Simulation summary

chalcopyrite AgGaS2 [I-42d, no. 122], O substituting for S, 1 out of 16 | HSE06 hybrid DFT | calculated widest gap near the Fermi level: 2.123 eV | calculated gap between filled and empty levels: 2.123 eV [measured: undoped AgGaS2 (I-42d): band gap = 2.7 eV (300 K, thermal gap)]
zinc-blende InP | rVV10 | calculated widest gap near the Fermi level: 0.506 eV | calculated gap between filled and empty levels: 0.506 eV [measured: band gap = 1.35 eV (sphalerite, at Γ)]
Ga2S3 [Cm, no. 8], Ge substituting for Ga (site 4 of 4), 1 out of 12 | mBEEF | calculated widest gap near the Fermi level: 0.842 eV | calculated gap between filled and empty levels: 0.312 eV [measured: undoped Ga2S3 (α): band gap = 3.42 eV (77 K, transmission and reflectivity)]
HfPtSe2Te2, neutral antisite Pt on the Hf sublattice in a sheet, 36-atom supercell | GAM | calculated widest gap near the Fermi level: 0.306 eV | calculated gap between filled and empty levels: 0.306 eV
Sr2La2O5 [Cmce] | N12-SX | calculated widest gap near the Fermi level: 5.050 eV | calculated gap between filled and empty levels: 5.050 eV
GeGa4Se7 [Pc], neutral Ge vacancy, 48-atom cell | HSE06 hybrid DFT | calculated widest gap near the Fermi level: 1.536 eV | calculated gap between filled and empty levels: 0.611 eV | net spin moment of the cell: 2 μB | largest spin moment on one atom: 0.356 μB
BeHgZn2Te4 [I-4, no. 82] | TASK | calculated widest gap near the Fermi level: 1.898 eV | calculated gap between filled and empty levels: 1.898 eV
AlB4N5 [I-4, no. 82], Hg substituting for Al, 1 out of 4 | DFT (PBEsol) | calculated widest gap near the Fermi level: 3.568 eV | calculated gap between filled and empty levels: 0.000 eV
cubic Ca2Sn [Fm-3m, no. 225], P substituting for Sn, 1 out of 8 | DFT (PBEsol) (remark: doubtful: the moment doesn't fit the electron count, so bands are partly filled on this k-mesh) | calculated widest gap near the Fermi level: 0.373 eV | calculated gap between filled and empty levels: 0.000 eV [measured: undoped Ca2Sn (Pnma): band gap = 0.9 eV (298 K)]
Pb2SnSTe2 [P3m1, no. 156], Cl substituting for Te (next to 6 Pb), 1 out of 8 | HSE06 hybrid DFT (remark: doubtful: the cells may differ in a second way, such as a distortion that only some of them made, so their differences needn't come from the stated change) | calculated widest gap near the Fermi level: 0.569 eV | calculated gap between filled and empty levels: 0.000 eV
Ba2MgGe2O7 [P-421m], B substituting for Ge, 1 in 4 | HSE06 hybrid DFT | calculated widest gap near the Fermi level: 2.882 eV | calculated gap between filled and empty levels: 2.159 eV | net spin moment of the cell: 1 μB | largest spin moment on one atom: 0.637 μB
FrAt [Pm-3m, no. 221], neutral Fr vacancy defect, 32-atom supercell | HSE06 hybrid DFT | calculated widest gap near the Fermi level: 3.436 eV | calculated gap between filled and empty levels: 0.000 eV
C3NH5Br, I substituting for Br in a sheet, 25% I | TASK | calculated widest gap near the Fermi level: 4.277 eV | calculated gap between filled and empty levels: 4.277 eV
Y3Sc4N7 [R-3m] | HSE06 hybrid DFT | calculated widest gap near the Fermi level: 0.890 eV | calculated gap between filled and empty levels: 0.890 eV
BaSrAgSb [F-43m, no. 216], Bi substituting for Sb, 1 out of 8 | HSE06 hybrid DFT | calculated widest gap near the Fermi level: 0.490 eV | calculated gap between filled and empty levels: 0.490 eV
CuZn2GaS4 [I-42m], Br substituting for S, 12.5% Br | r2SCAN meta-GGA | calculated widest gap near the Fermi level: 1.080 eV | calculated gap between filled and empty levels: 0.000 eV
In3Al4AsSb6 [Cm] | HSE06 hybrid DFT | calculated widest gap near the Fermi level: 0.437 eV | calculated gap between filled and empty levels: 0.437 eV
MgCdTe2 [Pmm2, no. 25], Bi substituting for Te (site 6 of 6), 8.33% Bi-doped | HSE06 hybrid DFT (remark: doubtful) | calculated widest gap near the Fermi level: 1.136 eV
SrTeO3 [P21/c] | DD-r2SCANH | calculated widest gap near the Fermi level: 6.443 eV | calculated gap between filled and empty levels: 6.443 eV
body-centered tetragonal NbO2 [I41/a, no. 88], neutral O vacancy defect (site 3 of 4), 48-atom supercell | DD-RSH-CAM | calculated widest gap near the Fermi level: 1.286 eV | calculated gap between filled and empty levels: 1.286 eV [measured: undoped NbO2 (I41/a): band gap = 0.88 eV]
ScBiSb2Se6, neutral Sb vacancy defect (6-fold site) in a sheet, 20-atom supercell | HSE06 hybrid DFT | calculated widest gap near the Fermi level: 1.160 eV | calculated gap between filled and empty levels: 0.000 eV
BaMg2MnSe4 [Cmcm], neutral Mg vacancy, 32-atom cell | HSE06 hybrid DFT (remark: doubtful: the moment doesn't fit the electron count, so bands are partly filled on this k-mesh) | calculated widest gap near the Fermi level: 2.012 eV | calculated gap between filled and empty levels: 0.000 eV | net spin moment of the cell: 0.750 μB | largest spin moment on one atom: 4.364 μB
Hf2SnS5Se, In substituting for Hf (next to 6 S) in a sheet, 1 out of 6 | HSE06 hybrid DFT | calculated widest gap near the Fermi level: 1.376 eV | calculated gap between filled and empty levels: 0.000 eV
Ga2BiSbO8 [Cmmm, no. 65], neutral antisite Ga on the Bi sublattice, 48-atom supercell | HSE06 hybrid DFT (remark: doubtful) | calculated widest gap near the Fermi level: 1.433 eV
Na2SO3 [P-3], neutral O interstitial, 36-atom cell | r2SCAN+rVV10 | calculated widest gap near the Fermi level: 5.530 eV | calculated gap between filled and empty levels: 5.530 eV
ScGaAlN3 [P63mc, no. 186], O substituting for N (next to 3 Al and 1 Sc), 1 out of 18 | HSE06 hybrid DFT | calculated widest gap near the Fermi level: 3.329 eV | calculated gap between filled and empty levels: 0.000 eV
half-Heusler TiPtGe [F-43m, no. 216], Be substituting for Pt, 1 out of 8 | DD-PBE0 | calculated widest gap near the Fermi level: 0.596 eV | calculated gap between filled and empty levels: 0.066 eV | net spin moment of the cell: 2 μB | largest spin moment on one atom: 0.266 μB
double perovskite Sr2AlTaO6 [Fm-3m] | MS0 | calculated widest gap near the Fermi level: 4.046 eV | calculated gap between filled and empty levels: 4.046 eV
CrSbSe3 [Pnma, no. 62], Hg substituting for Sb, 1 out of 8 | rev-vdW-DF2 | calculated widest gap near the Fermi level: 0.506 eV | calculated gap between filled and empty levels: 0.000 eV [measured: undoped CrSbSe3 (Pnma): band gap = 0.7 eV (polycrystal, resistivity against temperature)]
K2PbO2 [P-1, no. 2], F substituting for O (site 1 of 4), 1 out of 16 | r2SCAN meta-GGA | calculated widest gap near the Fermi level: 1.292 eV | calculated gap between filled and empty levels: 0.803 eV
CaOCl, neutral Cl vacancy defect in a sheet, 24-atom supercell | HSE06 hybrid DFT | calculated widest gap near the Fermi level: 3.191 eV | calculated gap between filled and empty levels: 3.191 eV | net spin moment of the cell: 1 μB | largest spin moment on one atom: 0.505 μB
Na2AgAsS4 [I-4, no. 82], neutral antisite S on the Ag sublattice, 32-atom supercell | DFT (PBEsol) | calculated widest gap near the Fermi level: 0.530 eV | calculated gap between filled and empty levels: 0.147 eV